When B substituting for C (B_C) in alpha-ditantalum carbide [P-3m1] (1 in 9) is calculated with DFT (LDA), the electronic density of states near the Fermi level (within about 0.4 eV) is 0.323 states/eV per atom. Experiment gives SnO2 (P42/mnm) a band gap of 3.5 eV (n-type electrode). We ran HSE06@PBE on the (001) facet of cassiterite (tin(IV) oxide) (9.7 Å film) and found that its calculated E_g is 2.02 eV. We ran DFT-PBEsol on CrFeTe2 (10-10) [P-3m1] (10.4 Å film) and found that its average nearest-neighbour interatomic distance is 2.570 Å, its film thickness t from the outermost nuclear positions is 9.236 Å and its shortest interatomic distance is 2.528 Å. When the (010) surface of LaAsTe [Pnma] (4.1 Å film) is calculated with PBEsol+D3 (remark: doubtful: it includes the strain energy of another functional's geometry), the surface energy σ is 1.00 J m⁻². When Sn substituting for Mg in Mg2Ag [I4/mmm] (1 in 18) is calculated with TPSS (remark: doubtful), the electronic density of states near the Fermi level (within about 0.4 eV) is 0.279 states/eV per atom. When the (110) surface of BaMnAu2 [P4/mmm] (9.7 Å film) is calculated with rVV10, the electronic density of states near the Fermi level (within about 0.2 eV) is 0.694 states/eV per atom, the spin polarization around the Fermi energy is -33.75 % and the largest atomic spin magnetic moment is 4.011 μB. We ran r2SCAN+D3(BJ) on Bi substituting for Pt (Bi_Pt) in TiPtSe2Te2 [P-3m1] (1 in 4) and found that its electronic density of states near the Fermi level (within about 0.4 eV) is 0.546 states/eV per atom, its spin polarization around the Fermi energy is 8.41 %, its total spin moment per cell is 0.271 μB and its largest atomic spin magnetic moment is 0.076 μB. We ran MACE-MPA-0 (machine-learned potential) on neutral antisite Ge on the Si sublattice (Ge_Si) in SiGe [C2/c] (32-atom cell, Ge-rich) and found that its defect formation energy is 0.29 eV. We ran rev-vdW-DF2 on Cl substituting for Te (Cl_Te) in hexagonal molybdenum(IV) telluride (1 in 16) and found that its substitution energy E_sub is -0.15 eV. When N substituting for O (N_O) (3-fold site) in InGaO3 [P6_3/mmc] (1 in 18) is calculated with PW91, the total spin moment per cell is 1 μB and the largest atomic spin magnetic moment is 0.831 μB. We ran PBE+D3(BJ) on a 2D form of PdTaNbS6 [Cm] (1 layer) and found that its cleaving energy is 0.52 J m⁻². We ran DFT-PBEsol on Si substituting for In (Si_In) in Cu2InGaO4 [P-3m1] (1 in 4) and found that its calculated max. energy gap near E_F is 0.370 eV and its calculated electronic gap between occupied and empty levels is 0.000 eV. We ran SevenNet-l3i5 (machine-learned potential) on C40 tantalum disilicide (0001) (6.6 Å film) and found that its surface energy σ is 1.71 J m⁻². In experiments on YNbO4 (C2/c), the band gap is 4.55 eV (monoclinic fergusonite, powder, UV-vis diffuse reflectance). We ran PBE0@PBE on fergusonite yttrium orthoniobate and found that its calculated lowest direct band-gap energy E_dir is 6.468 eV. When Hg5S4Te [I-4m2] is calculated with PET-MAD-S 1.6 (machine-learned potential), the shear modulus (VRH average) is 13.08 GPa, the E_VRH is 36.11 GPa, the elastic tensor component C11 is 75.94 GPa, the elastic tensor component C12 is 31.26 GPa, the elastic tensor component C13 is 45.75 GPa and the elastic tensor component C33 is 57.28 GPa. When the neutral Se vacancy (V_Se) (site 1 of 3) in TiPt2Se6 [P-3m1] (36-atom cell, from the pure elements) is calculated with PBE+D3(BJ), the defect formation energy is 2.03 eV. We ran DFT-PBE on L12 Fe3Ni (111) (10.0 Å film) (remark: doubtful: it includes the strain energy of another functional's geometry) and found that its surface energy σ is 2.13 J m⁻². When a neutral Sc vacancy in ScAlO3 [R-3] (40-atom cell, from the pure elements) is calculated with DFT (LDA), the defect formation energy is 13.38 eV. When the (101) facet of bismuth oxyselenide (Bi2O2Se) [I4/mmm] (7.4 Å film) is calculated with PBE+D3(BJ), the calculated lowest direct band-gap energy E_dir is 1.837 eV. When a 2D form of germanium monophosphide (GeP) is calculated with DFT-PBEsol, the ionization potential is 5.68 eV. When WHfO4 (010) [Pmmm] (10.3 Å film) is calculated with PET-OMAD-S (machine-learned potential), the surface energy σ is 1.46 J m⁻². We ran DFT-PBE on a (0001)-oriented slab of nickel (Ni) (about 8 Å thick, with Fe for the outermost Ni) and found that its E_vac − E_F is 5.26 eV. When N substituting for C (site 1 of 2) in Si5C3Ge2 [I-4m2] (16.7% N) is calculated with PBE+D3(BJ), the electronic density of states near the Fermi level (within about 0.4 eV) is 0.219 states/eV per atom. We ran optB88-vdW on a sheet of 1T-PtSe2 [P-3m1] (2 layers) and found that its electron affinity χ is 4.78 eV.